First-principles data

Crystal & Symmetry & Case & Method & Result & experiment \\
\hline
F6 Sb1 Sc1 & R3̄ & - & r2SCAN+rVV10 & density 3.88 g/cm^3; energy relative to competing phases 108 meV per atom; cohesive energy 4.83 eV/atom & - \\
thorium hafnium oxide (Th₂HfO₆) & P3̄m1 & (0001)-oriented surface & DFT (r2SCAN) & ionization potential (IP) 5.82 eV & - \\
Ti3MoFe8 & R3m & (0001) surface & DFT (r2SCAN) & γ_surf 2.63 J m-2 & - \\
titanium tungsten oxide (Ti₂WO₆) & P1̄ & - & r2SCAN+U & density 5.74 g/cm^3; energy relative to competing phases 54 meV per atom & - \\
scandium niobium oxide (Sc₂NbO₅) & Pbcn & - & DFT (r2SCAN) & density 4.19 g/cm^3; energy relative to competing phases 68 meV per atom; cohesive energy 7.00 eV/atom & - \\
Ca1 Ru1 Sb2 Te6 & C2/m & - & DFT (r2SCAN) & density 5.98 g/cm^3; energy relative to competing phases 184 meV per atom; cohesive energy 3.09 eV/atom; electronic density of states at the Fermi level N(E_F) 0.25 per eV per atom & - \\
strontium titanium ruthenium nitride (Sr₂Ti₂RuN₅) & Immm & (010)-oriented surface & DFT (r2SCAN) & electron work function 3.21 eV & - \\
rubidium nickel chromium telluride (Rb₂NiCr₂Te₄) & Fmmm & - & r2SCAN+rVV10 & maximum magnetic moment on an individual atom 3.52 Bohr magnetons; magnetisation μ_0M 0.00 T; magnetic energy difference ΔE = E_other − E_FM (lowest-energy other order) -56 meV per magnetic atom & - \\
Mn3 O6 Te1 & R3 & - & r2SCAN+U & rigidity modulus 55 GPa; elastic modulus 147 GPa & - \\
potassium antimonide (KSb) & P2₁/c & - & hybrid DFT (HSE06) & calculated band gap 1.23 eV & band gap 0.9 eV \\
O7 Si2 W1 & P2₁ & - & r2SCAN+rVV10 & V/N 12.6 Å³/atom & - \\
copper arsenide (Cu₂As) & P6₃/mmc & - & r2SCAN+rVV10 & V/N 15.2 Å³/atom & Cu2As (P4/nmm): volume 14.21 Å³/atom (diffraction) \\
Zr-Fe-Co-Al compound ZrFe₃Co₈Al₄ & Pm3̄m & (210)-oriented surface & DFT (r2SCAN) & γ_surf 2.57 J m-2 & - \\
Br2 Co2 O5 Sr3 & C2 & - & HSE06+D3 & calculated band gap 3.07 eV & - \\
potassium samarium thorium antimonide (K₂₁Sm₅Th₃Sb₁₆) & R3 & - & r2SCAN+rVV10 & density 3.66 g/cm^3; energy relative to competing phases 117 meV per atom & - \\
zinc-blende CuCl & - & - & DFT (r2SCAN) & bulk modulus B 57 GPa & bulk modulus 39.8 GPa (from measured elastic constants) \\
As2 S2 Te1 & C2/c & - & optB86b-vdW & density 4.39 g/cm^3 & - \\
copper molybdenum oxide (CuMoO₂) & R3̄m & - & r2SCAN+U & net magnetic moment per magnetic atom with unconstrained spin directions 0.00 Bohr magnetons & - \\
cadmium nickel oxide (Cd₂NiO₃) & P3̄m1 & - & r2SCAN+U & calculated band gap 0.60 eV & - \\
chromium oxide (CrO₂) & Pbcn & - & r2SCAN+U & density 4.96 g/cm^3; electronic density of states at the Fermi level N(E_F) 0.211 per eV per atom & CrO2 (P42/mnm): density 4.9 g/cm³ \\
copper silver phosphide (CuAg₂P) & P1̄ & - & r2SCAN+rVV10 & ΔH_f 0.00 eV/atom & - \\
Ba-Cd-In-Bi compound BaCdInBi₂ & R3̄m & - & r2SCAN+rVV10 & density 7.28 g/cm^3; energy relative to competing phases 10 meV per atom; cohesive energy 2.79 eV/atom; electronic density of states at the Fermi level N(E_F) 0.03 per eV per atom & - \\
tungsten telluride (WTe₂) & Pnnm & - & r2SCAN+rVV10 & V/N 23.8 Å³/atom & - \\
magnesium nickel hydride (Mg₂Ni₂H) & Cmce & (001)-oriented surface, ISPIN = 1 & DFT (r2SCAN) & electron work function 3.98 eV & - \\
niobium zinc aluminum silicide (NbZnAlSi) & Imm2 & - & DFT (r2SCAN) & density 5.94 g/cm^3; cohesive energy 4.35 eV/atom; electronic density of states at the Fermi level N(E_F) 0.338 per eV per atom & - \\
magnesium vanadium oxide (Mg₄V₃O₇) & I4/mmm & - & r2SCAN+U & bulk modulus B 176 GPa & - \\
ScHf2N & P2/m & - & DFT (r2SCAN) & ΔH_f -1.08 eV/atom & - \\
manganese zirconium selenide (MnZrSe₃) & Pnma & - & r2SCAN+rVV10 & maximum magnetic moment on an individual atom 4.27 Bohr magnetons; magnetisation μ_0M 0.00 T; magnetic energy difference ΔE = E_other − E_FM (lowest-energy other order) -127 meV per magnetic atom & - \\
vanadium bismuth phosphide (V₆BiP) & F4₁32 & - & DFT (r2SCAN) & density 8.15 g/cm^3; energy relative to competing phases 92 meV per atom; cohesive energy 4.51 eV/atom; electronic density of states at the Fermi level N(E_F) 0.39 per eV per atom & - \\
MgCo3Zn2 & P4/mmm & - & DFT (r2SCAN) & magnetic moment 0.00 Bohr magnetons per atom & - \\
Nb6Mn6Ge4BAs & P-62m & - & DFT (r2SCAN) & rigidity modulus 97 GPa; elastic modulus 242 GPa & - \\
Ta2Ru3 & C2/m & - & DFT (r2SCAN) & magnetic moment 0.00 Bohr magnetons per atom & - \\